Task: estimate the MACE-MPA-0+D3(BJ) (machine-learned potential) result for YLuH2ClI3 (P3m1) (1 + 1 superlattice).
Answer: Voigt–Reuss–Hill shear modulus 20.10 GPa, modulus of elasticity (Hill average) 49.21 GPa, elastic stiffness constant C$_{11}$ 104.3 GPa, elastic stiffness constant C$_{12}$ 29.40 GPa, elastic stiffness constant C$_{13}$ 6.44 GPa and elastic stiffness constant C$_{33}$ 30.31 GPa

Task: estimate the WC result for L21 Co$_2$GaNb.
Answer: ΔH$_f$ -0.4 eV per atom

Q: What does HSE06 give for Cd$_3$MgS$_2$Se$_2$ (R3m) (periodic 2/2 multilayer)?
A: The crystal density is 4.567 g/cc, the mean distance to the closest neighbouring atom is 2.549 Å, the cell length a is 4.220 Å, the c lattice constant is 41.27 Å, the mean bond length at the S site for 4-fold coordination is 2.551 Å and the mean bond length at the Se site for 4-fold coordination is 2.615 Å.

Q: What does r²SCAN give for CrRu2Zn2 (I4/mmm)?
A: The near-Fermi-level density of states (DOS, window half-width ≈ 0.4 eV) is 0.710 states/eV per atom.

Q: What does RPA@r2SCAN give for B$_2$CPt$_2$Y (I4/mmm)?
A: The ΔH$_f$ is -0.6 eV per atom.

Q: What does GGA-PBEsol give for BiCl$_2$O$_4$PbSbSn (Cm) (periodic 2/2 multilayer)?
A: The ΔH$_f$ is -1.4 eV per atom.

As measured, SbSn (phase not stated) has a band gap of 0 eV (a metal, no gap).
Q: What does rSCAN give for SbSn (Pmma) (periodic 1/1 multilayer)?
A: The computed bandgap energy is 0.0 eV.

Q: What does r²SCAN give for Fe$_2$GeMn$_2$Sc$_4$Si$_3$ (Pm) (periodic 2/2 multilayer)?
A: The magnetic moment is 1.0 μB/atom.

Q: What does HSE06 give for MgSiZn (P4$_2$/mmc) (periodic 1/1 multilayer)?
A: The average volume per atom is 19 Å^3/atom.

Q: What does LDA (VWN) give for NbPt$_2$ (Immm)?
A: The near-Fermi-level density of states (DOS, window half-width ≈ 0.4 eV) is 0.569 states/eV per atom.

Task: estimate the SOGGA result for Na$_2$SSeSr (P$\bar{3}$m1) (periodic 4/4 multilayer).
Answer: electron effective mass m* 0.24 m₀

Q: What does r²SCAN give for YScC3N6 (Cm) (1 + 1 superlattice)?
A: The electron effective mass m* is 0.93 m₀.

Q: What does PET-OMat-S (machine-learned potential) give for MgZrCo4 (F-43m)?
A: The K$_0$ is 135 GPa.

Task: estimate the r²SCAN result for Hf3Zr3CN (P3) (1 + 1 superlattice).
Answer: near-Fermi-level density of states (DOS, window half-width ≈ 0.4 eV) 0.668 states/eV per atom

Q: What does rSCAN give for K$_2$SSeTl$_2$ (P2$_1$/c) (periodic 2/2 multilayer)?
A: The computed bandgap energy is 1.5 eV.

Q: What does HSE06 give for Al$_4$FeMn (P4/mmm)?
A: The computed bandgap energy is 0.0 eV.

Q: What does GGA-PBEsol give for Sc3Ru2Fe (P4/mmm)?
A: The magnetic moment is 0.2 μB/atom.

Task: estimate the BLYP result for Ba$_2$Co$_3$Pb$_4$Rh$_3$ (P6/mmm) (periodic 1/1 multilayer) (remark: doubtful).
Answer: magnetic moment 0.0 μB/atom

Q: What does r²SCAN give for AgCuAuBr4 (I-4)?
A: The ΔH$_f$ is -0.4 eV per atom.

Q: What does GGA-PBEsol give for Hf$_2$Se$_3$Te$_3$Ti$_2$ (P$\bar{1}$) (periodic 2/2 multilayer)?
A: The average volume per atom is 23 Å^3/atom.

Q: What does TPSS give for Cs₂Al₂BiAsH₂ (No. 156) (superlattice period 2 + 2) (remark: doubtful: the gap is so narrow that the bands may be crossed or inverted)?
A: The computed bandgap energy is 0.0 eV.

Q: What does HSE06 give for Cd$_2$Hg$_2$Mg$_2$S$_4$SeTe (Cm) (periodic 1/1 multilayer)?
A: The harmonic average of the effective mass of holes over crystal directions is 0.365 m₀.

Q: What does MACE-MPA-0 (machine-learned potential) give for Co$_3$Mn (P4/mmm)?
A: The Voigt–Reuss–Hill shear modulus is 47.08 GPa, the modulus of elasticity (Hill average) is 128.3 GPa, the elastic stiffness constant C$_{11}$ is 164.0 GPa, the elastic stiffness constant C$_{12}$ is 160.6 GPa, the elastic stiffness constant C$_{13}$ is 138.9 GPa and the elastic stiffness constant C$_{33}$ is 199.4 GPa.

Q: What does r²SCAN give for N$_4$NbSc$_2$Ta (R3m) (periodic 1/1 multilayer)?
A: The ΔH$_f$ is -1.8 eV per atom.

Task: estimate the r2SCAN+D3(BJ) result for AuCuF$_2$S$_2$ (P2/m) (periodic 1/1 multilayer).
Answer: near-Fermi-level density of states (DOS, window half-width ≈ 0.4 eV) 0.504 states/eV per atom

Task: estimate the OFR2 result for TiMoSe2Te2 (P3m1).
Answer: near-Fermi-level density of states (DOS, window half-width ≈ 0.4 eV) 0.433 states/eV per atom

Q: What does HSE06 give for AgAuIn$_2$ (P2$_1$/c) (periodic 2/2 multilayer)?
A: The computed bandgap energy is 0.0 eV.

Q: What does vdW-DF-cx give for NbCd3 (Pm-3m)?
A: The ΔH$_f$ is 0.1 eV per atom.

Q: What does GGA-PBEsol give for ZnSiSbAs (I212121) (1 + 1 superlattice) (remark: doubtful: the gap is so narrow that the bands may be inverted)?
A: The electron effective mass m* is 0.04 m₀.

When O2Zr (P21/c) is measured, the volume is 11.70 Å³/atom (diffraction).
Task: estimate the GGA-PBEsol result for rutile-type O$_2$Zr.
Answer: average volume per atom 13 Å^3/atom

Task: estimate the LDA result for Fe$_2$MoPt$_4$W (P4/mmm) (periodic 1/1 multilayer).
Answer: magnetic moment 0.8 μB/atom

Q: What does HSE06 give for Br$_3$CsMn (P6$_3$/mmc) (remark: not the ground state)?
A: The computed bandgap energy is 3.9 eV.